Calculations on reidite-type HfSiO4 with r2SCAN yield a V/N of 9.7 A^3/atom. Experiment gives HfSiO4 (I41/amd) a volume of 10.73 Å³/atom (diffraction).
With r2SCAN, we obtain for Mg5Pd4Pt2Hg (P4mm) a V/N of 15.9 A^3/atom.
With our DFT code (r2SCAN), we obtain for SnS–50% SnSe solid solution with 10^16 cm⁻³ Na doping, grown at 320 °C (anion share 1) a log10 of the free hole concentration p in cm⁻³ of 19.48, a log10 of the solubility limit in cm⁻³ of 20.07 and a supersaturation expressed as a chemical potential difference of -0.582 eV.
Calculations on Ca2YF7 (C2) with a calculation of Ce³⁺'s light (PBEsol ΔSCF and a learned potential's force constants) yield a spectral width of each of the two Ce³⁺ luminescence bands at T = 300 K of 440 meV.
With VASP (PBE, half hole), we obtain for a −1% strained surface of NC–Si–CH2–Si–CH3 dimers a Si 2p binding energy shift of the right atom of 0.29 eV.
With r2SCAN, we obtain for a (10-3)-oriented Ra2Pd2PtTl surface (Cm) a surface energy σ of 0.56 J/m².
With r2SCAN, we obtain for Sc2Rh5B2Te (P4/mbm) a formation energy from the elements of -0.78 eV per atom.
Calculations on gallium-doped Si–10% Ge alloy grown at 700 °C with a dopant concentration of 10^20.1 cm⁻³ with our DFT code (r2SCAN) yield a log10 of the free hole concentration p in cm⁻³ of 20.10, an acceptor level EA of 0.0367 eV and a supersaturation expressed as a chemical potential difference of 0.100 eV.
Calculations on TiN on 1.2 nm HfO2 and 0.4 nm SiO2, oxygen plane with 2 C and 1 N with VASP (PBE) yield a threshold voltage Vth of 0.290 V, a channel charge per unit area of 9.73 10¹²/cm² and an effective work function of 4.47 eV.
With PBE, we obtain for CoO2 (P-3m1) a maximum local magnetic moment of 0.71 Bohr magnetons, a magnetization of 0.00 T, an absolute value of the spin polarization at EF of 0.0 % and an energy change from FM to the most stable non-FM ordering of -1 meV per magnetic atom.
Calculations on a (0001)-oriented trigonal YOF surface with band alignment in G0W0 (on r2SCAN's bands) yield an E_vac − E_VBM at the G0W0 level of 8.22 eV and an electron affinity χ of the lowest-energy surface from G_0W_0 of 0.58 eV.
With the study of a defect (r2SCAN, against HSE06's band edges), we obtain for H at an interstitial site in NaErSe2 (R-3m) an E_f(H_i⁺, EF = E_VBM) of 0.73 eV and a defect formation energy (DFE) with EF at the center of the band gap, under defect-favoring growth conditions of 2.09 eV.
Calculations on Rh3Ga4 (R-3m) with r2SCAN yield a density of 9.42 g/cm^3, an energy above the lowest-energy combination of other phases of 33 meV/atom, a cohesive energy of 4.59 eV per atom and a DOS(EF) of 0.45 per eV per atom.
With VASP (RPBE), we obtain for Pt3Sn/Re(0001) (ε = −1%, T = 200 °C) a minimum site-exchange energy with the second layer of 1.05 eV, a metal–CO stretching wavenumber at the top site of 421 cm^-1, a C–O stretching mode of atop-bound CO of 2060 cm^-1, a desorption T of 147 K and a θ_CO of 0.00 ML.
Calculations on the (001) surface of PbTe3 (I4/mcm) with r2SCAN+rVV10 yield an E_vac − EF of 5.57 eV.
Calculations on PdAc2O4 (I4/mmm) with r2SCAN yield a G of 58 GPa and an elastic modulus of 151 GPa.
With r2SCAN+rVV10, we obtain for La4In (I4/m) a V/N of 32.5 A^3/atom.
With PBE, we obtain for rock-salt YTe a formation energy from the elements of -1.32 eV per atom.
With PBEsol, we obtain for B2 MgRh a formation energy from the elements of -0.38 eV per atom.
Calculations on Tl dissolved in Cu at 240°C under +0.4 GPa with PBEsol barriers and modes in the five-frequency model (remark: positive pressure is hydrostatic tension) yield a log₁₀ D_solute (cm²/s) of -19.29.
Calculations on a (10-10)-oriented LuRu3B2 surface (P6/mmm) with PET-MAD (on structures that it relaxed, not DFT) yield a MLIP activation barrier Ea for N2 dissociation from the gas phase at MLIP-optimized geometries of 0.00 eV and a MLIP activation barrier Ea for dissociation of adsorbed N2 at MLIP-optimized geometries of 1.49 eV.
Calculations on KTlBr2 (R-3m) with r2SCAN+rVV10 yield a formation energy from the elements of -1.45 eV per atom.
Calculations on Mg3TeO6 (R-3) (ion: Mg, by: vacancy) with the learned potential PET-MAD (on structures that it relaxed and DFT didn't) yield a MLIP energy barrier for magnesium migration via the vacancy mechanism of 1.57 eV and a ML-potential V_Mg diffusion barrier E_mig for transport in all three directions of 1.58 eV.
Calculations on a (10-11)-oriented Pd3Te2 surface (R32) with r2SCAN yield an E_vac − EF of 4.72 eV.
With our DFT code (r2SCAN), we obtain for synthetic diamond (C) grown at 1700 °C and containing boron impurities at 10^19.3 per cm³ (remark: an upper limit) a log₁₀ of the concentration of compensating charges in cm⁻³ of 12.
Calculations on Cs2LiScF6:Cr³⁺ under a pressure of 1 GPa with VASP and PySCF (embedded CASSCF) yield an E_abs(⁴A_2 → ⁴T_2) of 1.728 eV, an E_Stokes(⁴T_2) of 0.365 eV and an emission photon energy of 1.363 eV.
With r2SCAN, we obtain for PbF4 (I4/mmm) a bulk modulus B0 of 42 GPa.
With r2SCAN, we obtain for LaNiSi (P4/nmm) a magnetic moment of 0.00 μB per atom.
With HSE06, we obtain for MgZnO2 (R-3m) a calculated Eg^dir of 4.86 eV. Measurements on MgZnO2 (alloy, P63mc) find a band gap of 4.5 eV (film).
With r2SCAN, we obtain for Ca2SnSe3 (Imm2) a V/N of 26.8 A^3/atom.
With r2SCAN, we obtain for a (211)-oriented Ac2NiCu surface (Fm-3m) (nonmagnetic calculation) an E_vac − EF of 2.65 eV.
With our DFT code (PBEsol), we obtain for Si: the Si(001) surface with 1 C, 2 Si and 2 H added, structure da0d65 a ΔE vs. initial structure of -0.46 eV.